Computed values

Task: estimate the revPBE result for C15 ZrMn₂.
Answer: DOS near EF (about ±0.2 eV) 1.061 states/eV per atom, spin polarisation of the electronic states near the Fermi level 43.09 % and largest on-site spin moment 0.948 μB

Q: What does PBE give for a 2D form of niobium(IV) telluride (NbTe₂)?
A: The DOS near EF (about ±0.2 eV) is 1.031 states/eV per atom.

Q: What does PBEsol give for monoclinic YLuSi₂O₇ in C2, #5 (remark: without LO-TO splitting)?
A: The highest-frequency Γ mode without LO–TO splitting is 1070 cm^-1.

Experiment gives HfCl4 (P2/c) a volume of 27.35 Å³/atom (diffraction).
Task: estimate the PET-OMat-S+D3(BJ) (machine-learned potential) result for monoclinic hafnium(IV) chloride (HfCl₄) in P2/c, #13.
Answer: volume 27.4 Å³ per atom

Q: What does MS2 give for a 2D form of ZrSeTe (under an in-plane biaxial strain of +1%)?
A: The electron affinity (EA) is 4.90 eV.

Q: What does PET-OMat-S (machine-learned potential) give for hexagonal Y₂Mn₂N₃Cl₃ in P6̄m2, #187?
A: The volume is 18.1 Å³ per atom.

Q: What does HSE06@PBE give for trigonal CdZn₂Te₃ in P3m1, #156?
A: The calculated band-gap energy is 1.84 eV.

Q: What does rVV10 give for rhombohedral Sn₅C₄Ge in R3m, #160?
A: The volume is 19.1 Å³ per atom.

Task: estimate the r2SCAN result for tetragonal IrNi₂ in I4/mcm, #140.
Answer: calculated band-gap energy 0.00 eV

Q: What does LDA give for tetragonal Sr₂HfNbO₆ in P4/mmm, #123?
A: The DOS near EF (about ±0.2 eV) is 0.241 states/eV per atom.

Q: What does PBEsol give for a 2D form of gallium monoselenide (GaSe) (under an in-plane biaxial strain of +1.6%) (remark: without LO-TO splitting)?
A: The highest-frequency Γ mode without LO–TO splitting is 306 cm^-1.

Q: What does revPBE+D3(BJ) give for hexagonal lanthanum trichloride?
A: The volume is 26.0 Å³ per atom.

Task: estimate the LDA result for cubic SiSn in Pm3̄m, #221.
Answer: volume 20.3 Å³ per atom

Q: What does PBE give for hexagonal BaZrNi₁₀ in P6/mmm, #191?
A: The DOS near EF (about ±0.4 eV) is 1.175 states/eV per atom, the spin polarisation of the electronic states near the Fermi level is -34.95 % and the largest on-site spin moment is 0.406 μB.

Q: What does revPBE give for Cu2TeSe in P-6m2 (-2% biaxial strain in the (0001) plane)?
A: The lowest zone-center optical phonon frequency (negative if imaginary) is 91.22 cm^-1.

Q: What does SevenNet-0 (machine-learned potential) give for rhombohedral Li₁₆Sb₂N₈O in R3̄, #148?
A: The Voigt–Reuss–Hill shear modulus is 53.16 GPa, the aggregate Young's modulus Y (VRH) is 128.4 GPa, the C11 is 146.1 GPa, the C12 is 37.03 GPa, the C13 is 46.75 GPa and the C33 is 109.7 GPa.

Task: estimate the MACE-MPA-0 (machine-learned potential) result for orthorhombic ZrPtSi in Pnma, #62 (biaxially strained by +1.5% in the (001) plane).
Answer: elastic strain energy 7.188 meV per atom and average in-plane normal stress (+ tensile, − compressive) 4.470 GPa

Task: estimate the PBE result for trigonal SnSi₃ in P3m1, #156 (remark: without LO-TO splitting).
Answer: highest-frequency Γ mode without LO–TO splitting 449 cm^-1

Task: estimate the HSE06 result for KMgScH6 in P-6m2.
Answer: calculated band-gap energy 2.08 eV

Q: What does rev-vdW-DF2 give for tetragonal CdCu₃S₄ in P4mm, #99?
A: The enthalpy of formation is -0.11 eV per atom.

Experiment gives YTaO4 (M' monoclinic, P2/c) a formation enthalpy of -2067 kJ/mol (powder, 298 K, oxide melt solution calorimetry with literature oxide enthalpies).
Q: What does SevenNet-0 (machine-learned potential) give for tetragonal yttrium orthotantalate (YTaO₄) in I4₁md, #109?
A: The enthalpy of formation is -3.21 eV per atom.

Q: What does PBEsol give for rhombohedral Mn₂TeSe in R3̄m, #166 (shear strain of +3% between the [112̄0] and [0001] directions)?
A: The net spin moment is 0.00 μ_B/atom.

Task: estimate the PBEsol result for stannite AZTS (biaxially strained by +1.5% in the (110) plane).
Answer: elastic strain energy 3.092 meV per atom and average in-plane normal stress (+ tensile, − compressive) 1.548 GPa

Q: What does PBE give for a 2D form of Sn₃V₂O₈ (under an in-plane biaxial strain of +3.6%)?
A: The hole effective mass (harmonic mean over directions) is 1.399 m_e, the elastic strain energy is 4.731 meV per atom and the mean normal membrane stress (tension positive) is 0.901 N/m.